First-principles data

With HSE06, we obtain for orthorhombic TiMo₂ (space group Cmcm, No. 63) a computed band gap of 0.00 eV.

Calculations on triclinic CuV₂O₆ (space group P-1, No. 2) (uniaxial strain ε = -1% along [001]) with HSEsol yield a computed band gap of 3.35 eV.

With DSH, we obtain for rhombohedral MoS₂ (uniaxial strain ε = +1% along [0001]) a computed band gap of 1.53 eV.

Calculations on In2Si2O7 (space group C2/m) with HSE06 yield a computed band gap of 4.71 eV.

Calculations on orthorhombic LaReSi₂ (space group Cmcm, No. 63) with HSE12s yield a computed band gap of 0.00 eV.

Calculations on β-HgS (space group F-43m, No. 216) with HSE06 yield a computed band gap of 0.35 eV. Measurements on HgS (F-43m) find an optical gap of 0.54 eV (film, absorption edge from transmission and reflection).

With HISS, we obtain for cubic Gd₃ScO (space group Pm-3m, No. 221) (+2.4% isotropic strain within the (001) plane) (remark: not the ground state) a computed band gap of 0.00 eV.

Calculations on monoclinic AgHg₂GaSe₂S₂ (space group Cm, No. 8) with HISS yield a computed band gap of 1.07 eV.

With HISS, we obtain for orthorhombic MgCu₃B (space group Amm2, No. 38) a computed band gap of 0.00 eV.

Calculations on hexagonal ZrAuAl (space group P6₃/mmc, No. 194) (uniaxial strain ε = +3% along [11-20]) with LAK yield a computed band gap of 0.00 eV.

With sX-LDA, we obtain for α-GeSe (space group Pnma, No. 62) (uniaxial strain ∥ [010]: +1%, transverse dimensions constant) a computed band gap of 1.23 eV. As measured, unstrained GeSe (Pnma) has a band gap of 1.2 eV (optical).

Calculations on orthorhombic ordered Al₀.₅In₀.₅P (space group Pmn2₁, No. 31) with PBE0 yield a computed band gap of 2.96 eV. Experimentally, Al0.5In0.5P (alloy, F-43m) has a smallest direct gap of 2.69 eV (film, 5 K).

With WC, we obtain for tetragonal ZrTa₅Pt₂ (space group P-4m2, No. 115) a computed band gap of 0.00 eV.

Calculations on monoclinic Ca₂LaTaO₆ (space group P2₁/c, No. 14) with r2SCAN+D3(BJ)-ATM yield a computed band gap of 4.44 eV.

With HSE06, we obtain for hexagonal Sn₂ZnN (space group P6₃/mmc, No. 194) (with the lattice vectors of Ti₂ZnN) a computed band gap of 0.00 eV.

Calculations on MoAs2 (space group C2/m) (+1.6% biaxial strain in the (001) plane, other dimensions held) with HISS yield a computed band gap of 0.00 eV. Experiment gives unstrained MoAs2 (C2/m) a band gap of 0 eV (a metal, no gap).

With LDA, we obtain for rhombohedral SrSb₂SnO₆ (space group R3, No. 146) (uniaxial strain ε = +4.5% along [0001]) a computed band gap of 2.96 eV.

With r2SCAN, we obtain for monoclinic CsC₂O₂ (space group C2/m, No. 12) a computed band gap of 3.05 eV.

With r2SCAN0, we obtain for orthorhombic AlPS₄ (space group I222, No. 23) a computed band gap of 4.54 eV.

With HSE06, we obtain for CdZn6S7 (space group R3m) a computed band gap of 2.84 eV.

With N12-SX, we obtain for tetragonal Pb₄CdS₅ (space group I4/m, No. 87) a computed band gap of 1.61 eV.

Calculations on monoclinic MgGeP₂O₈ (space group C2/m, No. 12) with MVS yield a computed band gap of 4.78 eV.

With r2SCAN, we obtain for face-centered cubic Pt (uniaxial strain ∥ [001]: +3%, transverse dimensions constant) a computed band gap of 0.00 eV. Experimentally, unstrained Pt (Fm-3m) has a band gap of 0 eV (a metal, no gap).

With r2SCAN-L, we obtain for tetragonal Sc₂RhZn (space group P4/mmm, No. 123) a computed band gap of 0.00 eV.

With HSE03, we obtain for Ag2ZnIn (space group I-4m2) a computed band gap of 0.00 eV.

Calculations on rhombohedral ScBiSbInO₆ (space group R3, No. 146) (at 2 gigapascals) with HSE06 yield a computed band gap of 4.27 eV.

Calculations on monoclinic BaN₆ (space group P2₁/m, No. 11) with HSE06 yield a computed band gap of 5.12 eV.

With r2SCAN-L, we obtain for tetragonal YSc₂Pd₃ (space group P4/mmm, No. 123) a computed band gap of 0.00 eV.

Calculations on monoclinic PbBrCl (space group P2₁/m, No. 11) with HSE06 yield a computed band gap of 3.89 eV.

Calculations on orthorhombic SiSe₂ (at 1 gigapascals) with HSE06+D3(BJ) yield a computed band gap of 2.46 eV. Experimentally, SiSe2 (phase not stated) at ambient pressure has a band gap of 2.4 eV.

Calculations on trigonal Mg₅ZnS₂Te₄ (space group P3m1, No. 156) with r2SCAN+SOC yield a computed band gap of 1.98 eV.

Calculations on tetragonal AlGaSe₅ (space group I-4, No. 82) with LDA yield a computed band gap of 1.59 eV.